DFT results

Q: What does PET-OMat-S (machine-learned potential) give for Ta2MoIr (P4/mmm) (remark: without LO-TO splitting)?
A: The highest zone-center phonon frequency is 233 cm⁻¹.

Q: What does HSE give for Au2B (P63/mmc) (remark: without LO-TO splitting)?
A: The highest zone-center phonon frequency is 402 cm⁻¹.

Task: estimate the r²SCAN result for K2CdSiS3Te (Cm) (on the lattice of Ag2CdSiS3Te) (remark: without LO-TO splitting).
Answer: highest zone-center phonon frequency 591 cm⁻¹

Task: estimate the r²SCAN result for V4Cr (R-3m) (remark: without LO-TO splitting).
Answer: highest zone-center phonon frequency 280 cm⁻¹

Task: estimate the HSE result for BaFNiP (P4/nmm) (remark: without LO-TO splitting).
Answer: highest zone-center phonon frequency 336 cm⁻¹

Task: estimate the MACE-MPA-0 (machine-learned potential) result for La$_{3}$MgY$_{2}$ (P4/mmm) (+1.5% axial strain along [110] at fixed cross-section) (remark: without LO-TO splitting).
Answer: highest zone-center phonon frequency 187 cm⁻¹

Task: estimate the r²SCAN result for MgLiCuZn (F-43m) (remark: without LO-TO splitting).
Answer: highest zone-center phonon frequency 362 cm⁻¹

Q: What does GGA-PBEsol give for Au$_{2}$CdSiTe$_{4}$ (I$\bar{4}$) (with the lattice vectors of Au$_{2}$ZnSiTe$_{4}$) (remark: without LO-TO splitting)?
A: The highest zone-center phonon frequency is 338 cm⁻¹.

Q: What does rVV10 give for NbSe$_{8}$Sn$_{3}$ (P2/m) (remark: without LO-TO splitting)?
A: The highest zone-center phonon frequency is 228 cm⁻¹.

In the lab, MgTiO3 (R-3) shows a highest zone-centre phonon of 714 cm⁻¹ (powder, 293 K, Raman spectroscopy).
Task: estimate the GGA-PBEsol result for geikielite (magnesium metatitanate) (R$\bar{3}$) (remark: without LO-TO splitting).
Answer: highest zone-center phonon frequency 702 cm⁻¹

Q: What does GGA-PBEsol give for Al$_{2}$As$_{3}$Ga (P3m1) (under biaxial strain of -2% in the (10$\bar{1}$0) plane) (remark: without LO-TO splitting)?
A: The highest zone-center phonon frequency is 382 cm⁻¹.

Task: estimate the GGA-PBEsol result for TaTiW$_{2}$ (Imm2) (remark: without LO-TO splitting).
Answer: highest zone-center phonon frequency 265 cm⁻¹

Q: What does PET-MAD-S 1.6 (machine-learned potential) give for CuScSi (P6$_{3}$/mmc) (under biaxial strain of -1.6% in the (0001) plane) (remark: without LO-TO splitting)?
A: The highest zone-center phonon frequency is 380 cm⁻¹.

Q: What does r²SCAN give for InAl4N5 (Imm2) (-1% biaxial strain in the (001) plane) (remark: without LO-TO splitting)?
A: The highest zone-center phonon frequency is 801 cm⁻¹.

Task: estimate the r²SCAN result for Cd$_{5}$MgSe$_{6}$ (R3) (remark: without LO-TO splitting).
Answer: highest zone-center phonon frequency 272 cm⁻¹

Q: What does PET-OMat-S (machine-learned potential) give for HfZrGa (P63/mmc) (remark: without LO-TO splitting)?
A: The highest zone-center phonon frequency is 191 cm⁻¹.

Task: estimate the GGA-PBEsol result for Ta6MoW3 (Amm2) (remark: without LO-TO splitting).
Answer: highest zone-center phonon frequency 216 cm⁻¹

Task: estimate the HSE result for AlGa$_{3}$N$_{2}$Sb$_{2}$ (Pmm2) (remark: without LO-TO splitting).
Answer: highest zone-center phonon frequency 708 cm⁻¹

Task: estimate the GGA-PBEsol result for Ni$_{2}$V (Cmcm) (remark: without LO-TO splitting).
Answer: highest zone-center phonon frequency 287 cm⁻¹

Task: estimate the SevenNet-0+D3(BJ) (machine-learned potential) result for Al$_{2}$Se$_{5}$ (C2/m) (under uniaxial strain of -3% in the [010] direction) (remark: without LO-TO splitting).
Answer: highest zone-center phonon frequency 406 cm⁻¹

Task: estimate the r²SCAN result for dhcp palladium (under uniaxial strain of -0.8% in the [11$\bar{2}$0] direction) (remark: without LO-TO splitting).
Answer: highest zone-center phonon frequency 219 cm⁻¹

Task: estimate the GGA-PBEsol result for Pt$_{2}$RhSc (P4/mmm) (under uniaxial strain of -2% in the [100] direction) (remark: without LO-TO splitting).
Answer: highest zone-center phonon frequency 247 cm⁻¹

Q: What does HSEsol give for CsScTe$_{2}$ (P6$_{3}$/mmc) (remark: without LO-TO splitting)?
A: The highest zone-center phonon frequency is 255 cm⁻¹.

Q: What does r2SCAN+D3(BJ)-ATM give for La3O4I (P4/mmm) (remark: without LO-TO splitting)?
A: The highest zone-center phonon frequency is 516 cm⁻¹.